Computed values

compound, symmetry, case, functional, remark, result, experiment
Ti2Rh6B, Fm-3m, "(111) surface plane, 13.5 Å thin film", DFT (PBEsol), -, surface energy σ 2.6 J m-2, -
LaY2In6, P6/mmm, -, PET-OMAD-S (machine-learned potential), -, second-order elastic constant C44 43.00 GPa; Poisson's ratio (Hill) 0.306; longitudinal sound velocity v_l (polycrystalline) 3.488 km s⁻¹; isotropic aggregate V_S 1.843 km s⁻¹; Debye temperature Θ_D from the average sound velocity 209.4 K, -
Ga5NP3As, R3m, "(11-20) surface plane, 5.6 Å thin film", HSE06 hybrid DFT, -, computed smallest direct gap 1.228 eV, -
ZrNiCu4, F-43m, "V substituting for Zr, 12.5% V", r2SCAN meta-GGA, -, a 6.753 angstrom; average distance from the dopant site to its 16 nearest neighbors 2.765 angstrom; ΔV/V (per-atom volumes) -1.013 %, -
Ni4Cu3, I4/mmm, "neutral point defect V_Cu (next to 8 Cu and 4 Ni), supercell size: 35 atoms", DFT (PBEsol), -, DOS near E_F (about ±0.4 eV) 1.186 states/eV per atom; spin polarization around the Fermi energy -43.12 %; net μ_spin per cell 8.759 μB; largest single-site spin moment (m_max) 0.490 μB, -
ordered Hg0.5Zn0.5Se, I-42d, "point defect Ga_Zn, 1-in-8 replacement", r2SCAN+D3(BJ), -, substitution energy E_sub 0.9 eV, -
W3B2, P4/mbm, "point defect C_B, 1-in-12 replacement", SG4, -, DOS near E_F (about ±0.4 eV) 0.436 states/eV per atom, -
ScMoO4F, C2/m, -, HSE06 hybrid DFT, -, computed smallest direct gap 5.366 eV, -
CoNi2InSb, P-6m2, -, PBEsol+DMFT, -, computed electronic band gap 0.0 eV, -
B1 LaAs, -, -, DFT (PBEsol), -, V/N 29 Å^3/atom, volume = 28.72 Å³/atom (diffraction)
AgBSe2, -, "neutral point defect Ag_Se (3-fold site) in a sheet, supercell size: 32 atoms", HSE06 hybrid DFT, doubtful, ionisation energy 4.7 eV, -
Zr3NbN3, Cmcm, "(001) surface plane, 9.2 Å thin film", HSE06 hybrid DFT, -, computed electronic band gap 0.0 eV, -